Computed values

crystal & symmetry & observed & method & computed bandgap energy [eV] \\
\hline
Te₂S & C2 & - & r2SCAN & 0.96 \\
V₃Si₂ & P4/mbm & - & PBEsol & 0.00 \\
YSn4O(PO4)3 & P63 & - & HSE06 & 4.38 \\
InZrCl₄F & Pmmn & - & HSE06 & 3.18 \\
orthorhombic SrH₂ & - & - & HSE06 & 4.14 \\
LaNiAsH & P4/nmm & - & r2SCAN & 0.00 \\
Li₂PtP₂ & P2₁/c & - & r2SCAN & 0.00 \\
KAsSe₂ & Ama2 & - & HSE06 & 2.55 \\
Cs₂GeBr₂F₄ & I4/mmm & - & DD-RSH-CAM with spin-orbit coupling & 7.27 \\
gamma-GaSe & - & band gap 2.0 eV & HSE06 & 1.86 \\
TlInSe₂ & I4/mcm & band gap 1.2 eV (indirect) & DD-RSH-CAM with spin-orbit coupling & 0.80 \\
TiWB₂O₈ & I-4m2 & - & HSE06 & 3.74 \\